DFT results

CsC2N2I3 (space group Pmmn); DFT-r2SCAN; lattice parameter a 6.950 Å; length of lattice vector b 16.38 Å; cell parameter along the c axis 4.622 Å
Pd4Cd2Ag3 intermetallic (space group Immm); DFT-PBEsol; electronic DOS in a window of about ±0.4 eV centered on the Fermi energy 0.400 states/eV per atom; ΔH_mix relative to Pd4Ag5 (I4/mmm) and Pd4Cd5 (I4/mmm) -33.35 meV per atom
Ti6CO2 (space group P-31m), N substituting for O, 1 in 6; SCAN+rVV10 (remark: doubtful: it includes the strain energy of another functional's geometry); energy of substitution 1.76 eV
MgHfAs2 (magnesium hafnium arsenide) (space group R-3m), (10-10)-oriented surface, slab thickness = 6.6 Å; rev-vdW-DF2 (remark: doubtful: it includes the strain energy of another functional's geometry); surface energy γ 1.33 J m⁻²
In2AsBi (space group I-42d); SevenNet-l3i5 (machine-learned potential); formation enthalpy -0.08 eV atom⁻¹
ilmenite-type ZnSnO3 (space group R-3), Mn substitutional on Sn, on 1 of 8 sublattice sites; DFT-r2SCAN; calculated max. energy gap near EF 2.332 eV; calculated energy of the lowest unoccupied state relative to the highest occupied state 2.332 eV; vs measured: undoped ZnSnO3 (R-3): band gap 3.7 eV (powder, optical absorption)
MgPt5Ag2 intermetallic (space group I4/mmm); PET-MAD-S 1.6 (machine-learned potential); C44 69.22 GPa; Hill-averaged Poisson ratio 0.352; longitudinal wave velocity of the polycrystalline aggregate 3.736 km/s; S-wave velocity of the polycrystalline material 1.784 km/s; Debye temperature (elastic) 238.2 K
Nb5C2 (niobium carbide) (space group P-1); DFT-PBEsol; electronic DOS in a window of about ±0.4 eV centered on the Fermi energy 0.638 states/eV per atom